DFT results

1. MoC in P3m1: r2SCAN meta-GGA V/N 11.9 Å^3/atom
2. TaSbSe5 in I4mm: DFT (PBE) V/N 47.4 Å^3/atom
3. zinc-blende GaSb in F-43m: PET-OMat-S (machine-learned potential) V/N 30.0 Å^3/atom
4. LaAgOS in P3m1: PET-OMAD-S+D3(BJ) (machine-learned potential) V/N 20.8 Å^3/atom; vs measured: LaAgOS (P4/nmm): volume 18.74 Å³/atom (diffraction)
5. B-V2O5: MACE-MPA-0 (machine-learned potential) V/N 10.9 Å^3/atom; vs measured: V2O5 (Pmmn): volume 12.91 Å³/atom (diffraction)
6. hcp Ru, (10-10) in-plane biaxial strain of -2.4%: GFN1-xTB (tight binding) V/N 13.6 Å^3/atom; vs measured: unstrained Ru (P63/mmc): volume 13.57 Å³/atom (diffraction)
7. rock-salt ZrN: vdW-DF V/N 12.5 Å^3/atom; vs measured: volume 11.99 Å³/atom (diffraction)
8. AgCrS2 in R3m: DFT (PBE) V/N 18.4 Å^3/atom; vs measured: volume 17.93 Å³/atom (4 K, diffraction)
9. InAlS3 in Cm: PBE+D3(BJ) V/N 20.7 Å^3/atom
10. Na2TaNbO6 in R3: PW91 V/N 12.3 Å^3/atom
11. SnSi5C4Ge2 in P3m1, (10-10) in-plane biaxial strain of +1%: r2SCAN meta-GGA V/N 14.6 Å^3/atom
12. ZrTiSi4 in C2/m, (010) in-plane biaxial strain of -1%: DFT (PBEsol) V/N 14.9 Å^3/atom
13. Ge2Ga2Te5 in P-3m1: rVV10 V/N 28.5 Å^3/atom
14. WSSe in P-6m2: PBE+D3(BJ) V/N 18.6 Å^3/atom
15. LaYAlScO6 in R3: DFT (PBEsol) V/N 13.8 Å^3/atom
16. LiCaLaHf3O9 in P3m1: DFT (PBE) V/N 14.2 Å^3/atom
17. Fe3Co in Cmmm: SevenNet-l3i5 (machine-learned potential) V/N 11.2 Å^3/atom
18. MgZnSe2 in P3m1: PET-OMat-S (machine-learned potential) V/N 25.3 Å^3/atom
19. WRu2Al in Fm-3m: MACE-MPA-0 (machine-learned potential) V/N 14.2 Å^3/atom
20. Si2SnGeO8 in Cmm2: rigid-ion Morse (force field) V/N 9.5 Å^3/atom
21. VS2 in P-3m1, +2.4% biaxial strain in the (0001) plane: DFT-LDA V/N 16.0 Å^3/atom
22. rutile TiO2 in P42/mnm: rSCAN V/N 10.4 Å^3/atom; vs measured: volume 10.39 Å³/atom (300 K, diffraction)
23. KInSn in F-43m: DFT (PBEsol) V/N 32.7 Å^3/atom
24. PtAgCuAl in Pmmm: DFT (PBEsol) V/N 14.2 Å^3/atom